Simulation summary

Hg2Zn2STe3 (Pmmm) by DFT (LDA) -> electronic DOS in a window of about ±0.2 eV centered on the Fermi energy 0.366 states/eV per atom
tetragonal RuSn₂ (P4/mmm) by RPA@r²SCAN -> formation energy per atom -0.2 eV/atom
orthorhombic In₄AlP₄Sb (Imm2), biaxial ε∥ = -1.5%, (001) plane by PET-MAD-S 1.6 (machine-learned potential) -> mean atomic volume 26 Å³ per atom
AgCuHgGeS4 (I-4), -2% uniaxial strain along [100] by DFT-HSE06 -> computed energy gap 1.2 eV
Rb5CuO2Te (P4/mmm) by DFT-PBEsol -> mean atomic volume 32 Å³ per atom
orthorhombic Be₂HgSSe₂ (Cmc2₁) by DFT-HSE06 -> average electron effective mass 0.27 m_e
monoclinic Nb₂Co₇ (C2/m), biaxial ε∥ = -1.6%, (100) plane by DFT-PBEsol -> a-axis lattice constant 4.567 Å, cell length b 7.833 Å, c lattice constant 5.973 Å, theoretical density 9.636 g/cm³, ⟨dNN⟩ 2.377 Å, minimum first-shell distance around Co 2.267 Å [observed: Nb2Co7 (C2/m): a = 4.587, b = 8.151, c = 6.222 Å (synchrotron powder X-ray diffraction, on the paper's own axes)]
rhombohedral CsNa₂As (R3̄m) by PBEsol+D3 (remark: doubtful: the gap is so narrow that the bands may be inverted) -> average electron effective mass 0.06 m_e